First-principles data

Ta2Mo2S5Te3 (space group Cm) was studied in PBE+D3(BJ), where its lattice constant a equals 26.35 Å, its lattice constant b equals 3.265 Å and its lattice constant c equals 5.801 Å.
Sb substituting for Sn in SnSiO4 (space group Cmmm) (1 in 4) was studied in DFT-PBEsol, where its lattice constant a equals 6.327 Å, its lattice constant b equals 6.469 Å, its lattice constant c equals 2.969 Å, its mean distance from the doped site to its 6 nearest neighbours equals 2.078 Å and its change in volume per atom equals 1.767 %.
Within DFT-r2SCAN, an Al_Cd center in CdZnTe2 (cadmium zinc telluride) (space group R3m) (25% Al) is found to have a lattice constant a of 4.457 Å, a lattice constant c of 22.15 Å, a mean distance from the doped site to its 4 nearest neighbours of 2.713 Å and a change in volume per atom of -0.251 %.
Within DFT-r2SCAN, Pb substituting for Sc in MgSc2S4 (space group I41/amd) (1 in 8) is found to have a lattice constant a of 7.583 Å, a lattice constant c of 10.77 Å, a mean distance from the doped site to its 6 nearest neighbours of 2.768 Å and a change in volume per atom of 2.145 %.
When ZnSe (stilleite, cubic, F-43m) is measured, the density is 5.263 g/cm³ (298 K, X-ray cell volume). Within DFT-r2SCAN, 4H-zinc selenide (space group P63mc) is found to have a lattice constant a of 4.003 Å, a lattice constant c of 13.11 Å, a density of 5.270 g/cm³, a mean distance to the nearest neighbour of 2.452 Å and a shortest distance between two atoms of 2.451 Å.
Within PBE+D3(BJ), InGaS2 (space group P-3m1) is found to have a lattice constant a of 3.723 Å, a lattice constant c of 15.87 Å, a density of 4.334 g/cm³, a mean distance to the nearest neighbour of 2.442 Å and a mean spacing of the layers of 7.936 Å.
Experimentally, Zr3Sn (Pm-3n) has a = 5.63 Å (diffraction). Within DFT-r2SCAN, A15 Zr3Sn (space group Pm-3n) is found to have a lattice constant a of 5.635 Å.
Within DFT-PBE, a Co_Al center in zinc aluminate (space group I41/amd) (1 in 8) is found to have a lattice constant a of 5.780 Å, a lattice constant c of 8.173 Å, a mean distance from the doped site to its 6 nearest neighbours of 1.951 Å and a change in volume per atom of -0.125 %.